Within r2SCAN, CoNi2Si in #139 is found to have a V/N of 11 A^3/atom.

Al4Co8MoNb3 in #221 was studied in r2SCAN, where its V/N equals 13 A^3/atom.

ScBeCH in #187 was studied in r²SCAN+rVV10, where its computed VBM–CBM gap equals 0.0 eV.

FeMnRbS3 in #20 was studied in r²SCAN+rVV10, where its V/N equals 24 A^3/atom.

Mn2LiKAs2 in #129 was studied in r2SCAN, where its formation energy from the elements equals -0.7 eV/atom.

Within r²SCANh, LuSI in #59 is found to have a formation energy from the elements of -2.1 eV/atom.

GaP2H3 in #9 was studied in r2SCAN, where its density equals 2.29 g/cc, its formation energy ΔE_cp relative to the most competing phases equals 77 meV atom⁻¹ and its cohesive energy equals 2.89 eV/atom.

Within PBE, AcCsCl4 in #123 is found to have a formation energy from the elements of -2.4 eV/atom.

As measured, BiOCl (P4/nmm) has a band gap of 3.21 eV (undoped). bismoclite (BiOCl) in #129 was studied in HSE06, where its computed VBM–CBM gap equals 3.6 eV.

Experimentally, OsCrSr2O6 (R-3) has a saturation moment per atom of 0.022 μB (polycrystal, 4.5 K, vibrating-sample magnetometry up to 35 T). Within r2SCAN, double perovskite OsCrSr2O6 in #225 is found to have a net magnetization of 0.0 Bohr magnetons per atom.

Within HSE06, NbAgSe2 in #186 is found to have a computed VBM–CBM gap of 0.2 eV.

MnFeBO6C in #13 was studied in r2SCAN, where its density equals 4.04 g/cc, its formation energy ΔE_cp relative to the most competing phases equals 18 meV atom⁻¹ and its cohesive energy equals 5.79 eV/atom.

Within HSE06, LiMnAs in P4/nmm is found to have a net magnetization of 0.0 Bohr magnetons per atom.

GeSbH4Cl3 in #160 was studied in r²SCAN+D4, where its density equals 2.36 g/cc and its formation energy ΔE_cp relative to the most competing phases equals 93 meV atom⁻¹.

Within DD-r²SCANH, Si4O9H2 in #15 is found to have a computed VBM–CBM gap of 10.5 eV.

Within r²SCAN+U, MnCuRbF6 in #12 is found to have a formation energy from the elements of -2.6 eV/atom.

Within r2SCAN, CuMgLi in #107 (element: H) is found to have an average H binding energy at interstitial sites of 0.45 eV/atom, a volume expansion upon H insertion of 7.1 %, an incorporated H content x (atoms/f.u.) of 1, an energy of the H-filled structure relative to competing phases of 175 meV atom⁻¹ and an abs(ΔV)/number of H atoms inserted of 3.3 Å^3.

Rb2CsAs in #186 was studied in r²SCAN+rVV10, where its density equals 3.63 g/cc, its formation energy ΔE_cp relative to the most competing phases equals 12 meV atom⁻¹ and its cohesive energy equals 1.81 eV/atom.

In experiments on LiF (Fm-3m), the volume is 8.17 Å³/atom (diffraction) and the formation enthalpy is -146.3 kcal/mol (rock-salt). Within PBEsol, rock-salt LiF (compare: elements) is found to have a volume calculated with the PBEsol functional of 8.04 A^3/atom and an E_form at the PBEsol level of -2.956 eV/atom.

Within r2SCAN, schafarzikite-type MnSb2O4 is found to have a current spin polarization along the optimal direction of 0.0 %, a max. AM spin splitting of 0.00 eV, an average AM spin splitting of 0.000 eV and an altermagnetic (AM) stabilisation energy ΔE = min(E_non-AM) − min(E_AM) of -25.5 meV per magnetic atom.

U2CoOs in C2 (no spin) was studied in r2SCAN, where its V/N equals 17 A^3/atom.

Within r2SCAN, MnNbAs in #189 is found to have a V/N of 15 A^3/atom.

Bi4O5Se in #13 (compare: mixture) was studied in LDA against the same mixture, where its LDA energy relative to the mixture of competing phases equals 30 meV atom⁻¹.

GaZn2LuO5 in #194 was studied in r2SCAN, where its net magnetization equals 0.0 Bohr magnetons per atom.